{"compound": "Ca₂Rh₂Hg", "space_group": "Immm", "method": "r2SCAN", "remark": "the magnetic order is undecided", "magnetic moment [μB per atom]": 0.05}
{"compound": "LaSc₂O₄", "space_group": "Cmcm", "method": "r2SCAN", "volumetric mass density [g/cm³]": 5.46, "ΔE vs. competing phases [meV per atom]": 71, "cohesive energy [eV/atom]": 6.92, "total DOS at the Fermi energy [per eV per atom]": 0.20}
{"compound": "CsPb10ScHfO24", "space_group": "Cm", "method": "r2SCAN+rVV10", "average volume per atom [Å3/atom]": 16.6}
{"compound": "Zr₂O(AsO₄)₂", "space_group": "C2/m", "method": "r2SCAN", "volumetric mass density [g/cm³]": 4.25, "ΔE vs. competing phases [meV per atom]": -18, "cohesive energy [eV/atom]": 5.71}
{"compound": "Y4GeSe8", "space_group": "F-43m", "method": "r2SCAN+rVV10", "volumetric mass density [g/cm³]": 4.76, "cohesive energy [eV/atom]": 4.90, "total DOS at the Fermi energy [per eV per atom]": 0.213}
{"compound": "LaAg₇Al₅", "space_group": "Imm2", "method": "r2SCAN", "formation energy [eV/atom]": -0.22}
{"compound": "Zr₂Ag₂Al", "space_group": "I4/mmm", "method": "r2SCAN", "magnetic moment [μB per atom]": 0.00}
{"compound": "PbCdGeS₄", "space_group": "I4̄", "method": "r2SCAN", "average volume per atom [Å3/atom]": 24.4}
{"compound": "Sc₂Te₃", "space_group": "P2/m", "measured": "Sc2Te3 (hexagonal): density = 5.29 g/cm³ (298 K); Sc2Te3 (phase not stated): cohesive energy = 4.38 eV per atom (heats of formation)", "method": "r2SCAN+rVV10", "volumetric mass density [g/cm³]": 5.25, "ΔE vs. competing phases [meV per atom]": 28, "cohesive energy [eV/atom]": 4.60}
{"compound": "LiLuF₄ (100)", "space_group": "I4₁/a", "method": "r2SCAN", "specific surface energy [J m-2]": 0.73}
{"compound": "Cu₃MoAsSe₃", "space_group": "Cm", "method": "r2SCAN", "formation energy [eV/atom]": -0.26}
{"compound": "Si₁₆BC₁₄N", "space_group": "I4̄2m", "method": "r2SCAN", "average volume per atom [Å3/atom]": 10.4}
{"compound": "CdZn₃In₂Al₂As₄S₄", "space_group": "P1", "method": "LDA", "magnetic moment [μB per atom]": 0.00}
{"compound": "KMg15Zn15GaTe32", "space_group": "P1", "method": "HSEsol", "volumetric mass density [g/cm³]": 4.63, "ΔE vs. competing phases [meV per atom]": 41}
{"compound": "MgBe₂S₃", "space_group": "R3m", "method": "HSE06", "computed smallest direct gap [eV]": 4.34, "volumetric mass density [g/cm³]": 2.40, "ΔE vs. competing phases [meV per atom]": 136}
{"compound": "KSc3Hf2N6", "space_group": "P-3m1", "system": "face: (0 1 4)", "method": "r2SCAN", "area-weighted mean surface energy from the Wulff construction [J m-2]": 1.13, "fraction of the Wulff shape covered by the predominant {hkl} family [%]": 69, "flatness of the Wulff construction": 1.7, "elongation of the equilibrium crystal shape": 1, "sphericity of the Wulff shape": 0.81, "energy of formation for a particle 5 nanometres in size [eV/atom]": -1.764}
{"compound": "K₈Sr₈BiV₇O₃₂", "space_group": "P1", "method": "HSE06", "computed electronic band gap [eV]": 3.89}
{"compound": "CuMgHgAlTe₄", "space_group": "I4̄", "method": "r2SCAN with spin-orbit coupling", "split-off energy Δ0 at the VBM in r²SCAN [eV]": 0.509, "VBM spin splitting (r2SCAN) [meV]": 0.000, "linear-in-k spin-splitting parameter of the valence band edge from r²SCAN [eV Å]": 0.04, "proportion of Rashba-type spin texture at the VB edge calculated with r²SCAN [%]": 0.00, "r2SCAN spin splitting at the conduction band minimum [meV]": 0.000}
{"compound": "Cu₃In₂GaSe₆", "space_group": "C2", "method": "r2SCAN+rVV10", "magnetic moment [μB per atom]": 0.00}
{"compound": "β-CuSCN", "space_group": "P6₃mc", "measured": "CuSCN (Pbca): volume = 16.53 Å³/atom (diffraction)", "method": "r2SCAN", "average volume per atom [Å3/atom]": 17.0}
{"compound": "Cu₃O₄ (111)", "space_group": "P1̄", "method": "r2SCAN", "specific surface energy [J m-2]": 0.62}
{"compound": "o'-P₂O₅", "measured": "P2O5 (amorphous): bulk modulus = 24.8 GPa (293 K)", "method": "r2SCAN", "compression modulus [GPa]": 45}
{"compound": "Te₂O₅", "space_group": "P2₁", "method": "HSE06", "computed electronic band gap [eV]": 3.29}
{"compound": "Ni₈N (001)", "space_group": "Pmma", "method": "r2SCAN", "specific surface energy [J m-2]": 0.60}
{"compound": "AuScO₂", "space_group": "P6₃/mmc", "method": "r2SCAN", "volumetric mass density [g/cm³]": 8.24, "ΔE vs. competing phases [meV per atom]": 15, "cohesive energy [eV/atom]": 5.69}
{"compound": "InBrCl2", "space_group": "Fddd", "system": "(111) surface, atoms: as cut", "method": "HSE06, as a correction to r2SCAN+rVV10", "HSE06-calculated ionization energy (IE) [eV]": 8.56, "electron affinity (EA) from the HSE06 hybrid functional [eV]": 4.40}
{"compound": "Zr₃TiIn₄Si₆Te₂", "space_group": "Pm", "method": "r2SCAN+rVV10", "formation energy [eV/atom]": -0.55}
{"compound": "Cs₂Cu₂TiSiO₆", "space_group": "P2/c", "method": "r2SCAN+rVV10", "average volume per atom [Å3/atom]": 17.3}
{"compound": "Sc₂ZrRe₅ (011̄5)", "space_group": "R3̄m", "method": "r2SCAN", "specific surface energy [J m-2]": 2.83}
{"compound": "LuThSi2", "space_group": "C2/c", "method": "r2SCAN", "average volume per atom [Å3/atom]": 22.3}
{"compound": "YCo₂Si₂", "space_group": "I4/mmm", "method": "r2SCAN", "G [GPa]": 109}
{"compound": "InTe-II", "measured": "InTe (I4/mcm): formation enthalpy = -71.2 kJ/mol (298.15 K, direct synthesis in a calorimetric bomb)", "method": "r2SCAN+rVV10", "formation energy [eV/atom]": -0.39}